Simulation summary

Cu11Al [P-62m], (10-10) surface, 11.4 Å film / HSE06 / electron work function: 4.29 eV
AgAlSnSe4 [I-4], P substituting for Se, 1 in 20 / optPBE-vdW / M<sub>tot</sub> per cell: 0.999 μB / largest local magnetic moment (spin contribution): 0.299 μB
BaTi4S8 [R-3m], neutral Ti vacancy (site 1 of 2), 26-atom cell, from the pure elements / PBEsol / E<sub>form</sub>: 5.61 eV
tetragonal zinc orthotitanate, Fe incorporated on the Zn sublattice (Fe<sub>Zn</sub>) (4-fold site), substitution level 1/8 / evGW0@r2SCAN (remark: doubtful) / calculated largest E<sub>g</sub> near the Fermi energy: 2.809 eV [experiment: undoped Zn2TiO4 (cubic inverse spinel, Fd-3m): optical gap 3.44 eV (direct Tauc plot, phase assigned within multiphase powder, diffuse reflectance Tauc plot)]
Na<sub>5</sub>WNO<sub>4</sub> [Cmc2<sub>1</sub>, orthorhombic], P incorporated on the N sublattice (P<sub>N</sub>), substitution level 1/4 / r2SCAN / lattice constant a: 9.849 Å / unit-cell parameter b: 5.916 Å / lattice parameter c: 10.55 Å / mean nearest-neighbor distance d<sub>NN</sub> of the dopant site: 2.235 Å / lattice volume change on a per-atom basis: 3.188 %
Zr<sub>2</sub>TiC<sub>3</sub> [I4/mmm, tetragonal] / r2SCAN / lattice constant a: 3.262 Å / lattice parameter c: 13.75 Å
Ti5Ge [Cmmm], (100) surface, 7.8 Å film / r2SCAN / electron work function: 3.88 eV
W<sub>2</sub>Mo<sub>3</sub>S<sub>9</sub>Se [Cm, monoclinic], 2D slab, N = 2 layers / rVV10 (remark: doubtful) / ionization potential: 5.34 eV
γ-nickel orthosilicate / HSE06 / lattice constant a: 8.047 Å [experiment: a = 8.044 Å (single crystal, 296 K, single-crystal X-ray diffraction at 23 C)]
Y<sub>3</sub>Ru<sub>2</sub>Ni [P4/mmm, tetragonal] / PBEsol / elastic modulus C<sub>33</sub>: 191.7 GPa / elastic modulus C<sub>44</sub>: 39.27 GPa / VRH Poisson's ratio: 0.311 / speed of sound (longitudinal, polycrystalline): 4.791 km s⁻¹ / polycrystalline transverse sound velocity: 2.510 km s⁻¹ / θ<sub>D</sub> from the mean sound velocity: 314.4 K
Y<sub>5</sub>Rh<sub>2</sub>Pd [Fmmm, orthorhombic], neutral antisite Pd on the Rh sublattice (Pd<sub>Rh</sub>), periodic cell with 32 atoms / r2SCAN+rVV10 / electronic density of states near the Fermi level (within about 0.4 eV): 0.811 states/eV per atom
Mo<sub>2</sub>P (dimolybdenum phosphide) [I4/mcm, tetragonal] / HSE06 / average volume per atom: 13.7 A^3/atom